Task: estimate the DFT-LDA result for an isolated sheet of TiSSe [#156] (1 layer).
Answer: cleavage energy 0.3 J/m2

Q: What does rev-vdW-DF2 give for the (110) surface of WGeSi [I4mm] (9.2 Å film) (remark: doubtful: it includes the strain energy of another functional's geometry)?
A: The surface energy is 2.2 J/m2.

Task: estimate the PET-MAD-S 1.6 (machine-learned potential) result for ordered Ga0.5Al0.5Sb(11-20) surface [#160] (8.7 Å film).
Answer: surface energy 0.6 J/m2

Q: What does DFT-LDA give for a sheet of 2H-WTe2 [P63/mmc] (3 layers)?
A: The cleavage energy is 0.2 J/m2.

Q: What does vdW-DF give for the (11-20) surface of Li4MgHg2Ge [R3m] (6.8 Å film)?
A: The computed band gap is 0.0 eV.

Q: What does MACE-MPA-0 (machine-learned potential) give for cubic HgTe [#216]?
A: The volume is 37 Å³/atom.
When it is measured, the volume is 33.70 Å³/atom (diffraction).

Task: estimate the r2SCAN meta-GGA result for P2TaNbO8 [#71] (remark: doubtful: the cell and its end members may not have kept one structure).
Answer: energy of mixing from PTaO4 and PNbO4 in the Cmmm structure -4.381 meV/atom

Q: What does MACE-MPA-0 (machine-learned potential) give for ordered Ga0.2Al0.8Sb(11-20) surface [#160] (8.7 Å film)?
A: The surface energy is 0.5 J/m2.

Task: estimate the PET-OMat-S (machine-learned potential) result for AlIn2P2Sb [#44].
Answer: shear modulus (Hill average) 28.51 GPa, Young's modulus (Hill average) 72.82 GPa, Poisson's ratio (Hill average) 0.277, Vickers hardness (empirical estimate) 4.305 GPa, longitudinal speed of sound in a polycrystal 4.565 km/s and transverse speed of sound in a polycrystal 2.535 km/s

Q: What does DFT (PBE) give for a neutral N vacancy in ZrN [I4/mmm] (under -3% of biaxial strain in the (001) plane, 32-atom cell)?
A: The density of states within about 0.4 eV of the Fermi level is 0.340 states/eV per atom.

Task: estimate the DFT (PBE) result for a sheet of HfVS4 [P2/m] (2 layers).
Answer: magnetic moment 0.2 μB/atom

Q: What does DFT-LDA give for a (001) slab of low cristobalite (SiO2) (5.3 Å film) (remark: doubtful: it includes the strain energy of another functional's geometry)?
A: The surface energy is 2.2 J/m2.
Experimentally, SiO2 (amorphous) has a mean surface energy of 0.26 J/m² (296 K, total surface energy (enthalpy), heat of solution).

Q: What does DFT (PBEsol) give for ordered AlP0.75Sb0.25 [#160]?
A: The formation energy is -0.4 eV/atom.

Task: estimate the r2SCAN meta-GGA result for ZrHfCo4Ge4 [#65] (remark: doubtful: it includes the strain energy of another functional's geometry).
Answer: formation energy -0.4 eV/atom

Q: What does DFT (PBEsol) give for a substitutional W impurity at the Mo site in Al4Ag2MoTi [#123] (1 in 4)?
A: The lattice constant a is 4.442 Å, the lattice constant c is 6.311 Å, the mean distance from the doped site to its 8 nearest neighbours is 2.675 Å and the change in volume per atom is 0.214 %.

Task: estimate the r2SCAN meta-GGA result for AlNbTiC(11-20) surface [#187] (7.7 Å film).
Answer: work function 3.4 eV

Task: estimate the PBE+D3(BJ) result for TaSSe [#160].
Answer: volume 20 Å³/atom

Q: What does DFT (PBEsol) give for ordered Sr0.25Ca0.75Mg2 [#156]?
A: The density is 1.966 g/cm³, the mean distance to the nearest neighbour is 3.242 Å, the lattice constant a is 6.282 Å, the lattice constant c is 9.941 Å, the mean distance from Ca to its 16 nearest neighbours is 3.679 Å and the mean distance from Sr to its 16 nearest neighbours is 3.698 Å.

Task: estimate the DFT (PBEsol) result for the (110) surface of rock-salt NbC [Fm-3m] (7.9 Å film).
Answer: mean distance to the nearest neighbour 2.146 Å, distance between the film's outermost nuclei 6.289 Å and shortest distance between two atoms 2.077 Å

Task: estimate the DFT (PBEsol) result for B1 SrO.
Answer: computed smallest direct gap 3.236 eV
When it is measured, the smallest direct gap is 5.79 eV (NaCl structure, 2 K, at X).

Q: What does DFT (PBE) give for MgAuCa6(100) surface [#12] (5.9 Å film)?
A: The surface energy is 0.6 J/m2.

Q: What does DFT-LDA give for the (010) surface of TiTaAl4 [Amm2] (7.8 Å film)?
A: The work function is 4.5 eV.

Task: estimate the rev-vdW-DF2 result for an isolated sheet of FeMnTe2 [#115] (4 layers).
Answer: density of states within about 0.2 eV of the Fermi level 0.529 states/eV per atom, spin polarisation near the Fermi level 32.02 % and largest spin moment on one atom 2.220 μB

Task: estimate the DFT (PBE) result for ordered Sc0.6Al0.4N [#71].
Answer: formation energy -1.5 eV/atom